Calculated properties

Compound	Space group	Case	Functional	Remark	Result	expt.
thiourea (CH₄N₂S)	Pnma, no. 62	at 6 GPa	r2SCAN+D4	doubtful	hole effective mass m_h* harmonically averaged over directions 1.004 m₀	-
hexagonal barium ruthenate	P6₃mc, no. 186	-	PBEsol	-	average volume per atom 14.2 Å³ per atom	BaRuO3 (R-3m): volume 13.78 Å³/atom (diffraction)
tetragonal Fe₃Au₂	P4/mmm, no. 123	-	PBEsol+DMFT	-	highest long-lived on-site d-electron moment in the paramagnetic (PM) phase 2.638 μB; maximum short-time (τ = 0) d-shell moment 2.788 μB	-
monoclinic MgHg₂S₃	Cc, no. 9	-	r2SCAN	-	formation energy -0.67 eV per atom	-
trigonal BaInVF₆	P3m1, no. 156	spins up-up-down	HSE06	-	theoretical bandgap 3.25 eV	-
orthorhombic La₄GeAsSe₂	Imma, no. 74	Imma order with 46% unlike pairs	PBEsol	-	formation energy -1.65 eV per atom	-
Hg2Zn5Te7	I-4m2	-	PBEsol	-	bulk modulus B_0 48 GPa	-
trigonal Ba₂PbTe₃	P3̄m1, no. 164	-2% biaxial strain in the (0001) plane	PBE0-1/3	-	theoretical bandgap 3.45 eV	-
trigonal Hf₂TiS₂Se₄	P3m1, no. 156	-	rVV10	-	formation energy -1.34 eV per atom	-
CaLaAuCu	F-43m	-	r2SCAN	-	min. optical phonon freq. at Γ (imag. as negative) 47.84 1/cm	-
tetragonal LaY₃Ag₂	P4/mmm, no. 123	+3.6% uniaxial strain along [110], other dimensions held	HSE06	-	theoretical bandgap 0.00 eV	-
rhombohedral ScAu₂Sn	R3̄m, no. 166	-	BEEF-vdW	-	average DOS within approximately ±0.4 eV of the Fermi level 0.378 states/eV per atom	-
tetragonal MnPb₄S₂Te₃	I4mm, no. 107	-	r2SCAN	-	m_e* 0.38 m₀	-
Zr6C	P-31m	-	PET-OMAD-S (machine-learned potential)	-	min. optical phonon freq. at Γ (imag. as negative) 104.4 1/cm	-
Ag6GeSO8	I41/amd	-0.5% biaxial strain in the (001) plane	PBEsol	-	average volume per atom 13.5 Å³ per atom	unstrained Ag6GeSO8 (I41/amd): volume 14.42 Å³/atom (diffraction)
monoclinic K₂TaNbO₆	Cm, no. 8	-	optB88-vdW	-	theoretical bandgap 2.18 eV	KTa0.5Nb0.5O3 (alloy): band gap 3.6 eV
trigonal Zr₃S₂Se₂Te₂	P3m1, no. 156	P3m1 order with 18% unlike pairs	r2SCAN+D3(BJ)	-	average DOS within approximately ±0.4 eV of the Fermi level 0.390 states/eV per atom	-
tetragonal CdZnSnSe₄	I4̄, no. 82	-	PBE0	-	theoretical minimum vertical band gap 2.455 eV	-
tetragonal AuAlTeSe	P4mm, no. 99	at 8 GPa	SCAN	-	average DOS within approximately ±0.2 eV of the Fermi level 0.206 states/eV per atom	-
monoclinic CuV₂Se₄	C2/m, no. 12	-	HSE06	-	average DOS within approximately ±0.2 eV of the Fermi level 0.248 states/eV per atom	-
orthorhombic SrPdFeAs₂	F222, no. 22	+2.4% uniaxial strain along [001], other dimensions held	PBEsol+DMFT	-	highest long-lived on-site d-electron moment in the paramagnetic (PM) phase 1.971 μB; maximum short-time (τ = 0) d-shell moment 2.413 μB	-
monoclinic AgCu₄NiAl₂	Pm, no. 6	-	PBEsol	-	average volume per atom 12.5 Å³ per atom	-
cubic PdAl₂	Fm3̄m, no. 225	at 16 GPa	r2SCAN+D3(BJ)-ATM	-	average DOS within approximately ±0.2 eV of the Fermi level 0.342 states/eV per atom; average Fermi velocity 11.43 10⁵ m/s	-
FrRb2TaTe4	I-42m	-	r2SCAN	-	m_e* 0.81 m₀	-
SiSn	P3m1	-0.75% biaxial strain in the (0001) plane	GFN1-xTB (tight binding)	-	average volume per atom 27.3 Å³ per atom	-
AgGaSe2O8	C2/m	+1.2% uniaxial strain along [001]	PBEsol	-	strain energy 0.047 meV per atom; uniaxial stress (tension positive) 0.420 GPa	-
monoclinic Ba₂SiO₂S₂	P2₁/m, no. 11	-	r2SCAN	doubtful	hole effective mass m_h* harmonically averaged over directions 1.357 m₀	-
vacancy-ordered double perovskite rubidium hexachlorostannate	-	on the lattice of Cs2SnCl6	PET-OMat-S (machine-learned potential)	-	bulk modulus B_0 4 GPa	-
Ir4Pt6Ni2CuAu3	P1	at 6 GPa	PBEsol	-	average DOS within approximately ±0.4 eV of the Fermi level 1.145 states/eV per atom	-
SnPbSi6C4Ge4	Amm2	-	PBEsol	-	theoretical bandgap 0.00 eV	-
orthorhombic La₂Cu₂AlGa₅	Amm2, no. 38	-1.2% uniaxial strain along [001]	PET-OMat-S (machine-learned potential)	-	strain energy 0.650 meV per atom; uniaxial stress (tension positive) -0.858 GPa	-
orthorhombic LiAgAl₂Sn₂Se₈	Imm2, no. 44	+1.5% uniaxial strain along [001]	HSE06	-	strong-absorption edge at α = 10 × 10⁴ cm⁻¹ 2.812 eV; optical reflectance for 589 nm light 24.16 %; index of refraction at 589 nm 2.874; 589 nm extinction coefficient 0.386; index of refraction at 193 nm 2.268; 193 nm extinction coefficient 2.388	-